First-principles data

Within SevenNet-0 (machine-learned potential), Hf2TiC3 (P-3m1, No. 164) is found to have a formation energy of -0.93 eV atom⁻¹. Within rigid-ion Morse (force field), rock-salt CaO (Fm-3m) (-0.8% uniaxial strain along [111]) is found to have an E(ε) − E(0) of 0.327 meV atom⁻¹ and a σ (uniaxial, tension positive) of -0.953 GPa. Within PBEsol, NaCl-type yttrium monosulfide is found to have a density of states N(E) averaged over approximately EF ± 0.2 eV of 0.438 states/eV per atom, a mean Fermi velocity ⟨vF⟩ of 9.013 10⁵ m/s, a G_VRH of 49.74 GPa, a polycrystalline Young's modulus (Hill) of 128.7 GPa, a C11 of 262.9 GPa and a C12 of 24.92 GPa. Experiment gives it a shear modulus of 48.88 GPa (single crystal, isotropic average of ultrasonic single-crystal elastic constants), a Young's modulus of 125.5 GPa (single crystal, isotropic average of ultrasonic single-crystal elastic constants), a C11 of 250 GPa and a C12 of 20 GPa. Within PBE, TiRu2 (I4/mcm) is found to have a density of states N(E) averaged over approximately EF ± 0.4 eV of 1.053 states/eV per atom. Within SevenNet-l3i5 (machine-learned potential), HfTaC2 (P-3m1, No. 164) (remark: without LO-TO splitting) is found to have a highest Γ-point phonon frequency of 653 cm⁻¹. Within PBEsol, Y2C (R-3m) (-3% uniaxial strain along [0001]) is found to have a unit-cell parameter a of 3.576 Å, a unit-cell edge length c of 17.72 Å, a density ρ of 4.819 g/cc, a mean nearest-neighbour (NN) spacing of 2.452 Å, a smallest first-neighbour distance of carbon of 2.452 Å and a maximum distance from C to its first-shell neighbors of 2.452 Å. In experiments on unstrained Y2C (R-3m), a = 3.625, c = 17.964 Å (diffraction). Within PBE, B1 lithium chloride ((001) in-plane biaxial strain of +3.6%, no out-of-plane cell relaxation) is found to have an electron effective mass m* of 0.47 m_0. scheelite-type calcium selenate was studied in PBEsol, where its C33 equals 119.2 GPa, its C44 equals 38.41 GPa, its Poisson's ratio νH in the Hill approximation equals 0.293, its isotropic aggregate VP equals 5.834 km s⁻¹, its polycrystalline transverse sound velocity equals 3.154 km s⁻¹ and its Debye temperature from elastic constants equals 453.6 K. ordered Ge0.5Si0.5C (P-4m2, No. 115) was studied in PBE, where its lowest zone-centre optic mode frequency (negative when imaginary) equals 285.4 cm⁻¹. LiScS2 (R-3m) was studied in PBEsol, where its lowest zone-centre optic mode frequency (negative when imaginary) equals 199.4 cm⁻¹, its isotropic average of the lattice thermal conductivity tensor at room temperature equals 5.875 W/m·K, its lattice contribution to the thermal conductivity normal to the c axis at room temperature equals 7.602 W/m·K, its c-axis κ_lat at room temperature equals 2.422 W/m·K and its mean κ_lat of the monoisotopic crystal at room temperature equals 5.912 W/m·K. Within r²SCAN, Li2F (P-3m1, No. 164) is found to have a calculated band gap of 0.00 eV. AlB2-type yttrium diboride (P6/mmm, No. 191) (at 8 GPa) was studied in PBEsol, where its unit-cell parameter a equals 3.226 Å, its unit-cell edge length c equals 3.770 Å, its density ρ equals 5.401 g/cc, its mean nearest-neighbour (NN) spacing equals 2.125 Å, its smallest first-neighbour distance of boron equals 1.863 Å and its maximum distance from B to its first-shell neighbors equals 1.863 Å. As measured, YB2 (AlB2 type, P6/mmm) at ambient pressure has a density of 5.05 g/cm³ (calculated from lattice parameters). As measured, YB2 (P6/mmm) at ambient pressure has a = 3.304, c = 3.846 Å (diffraction).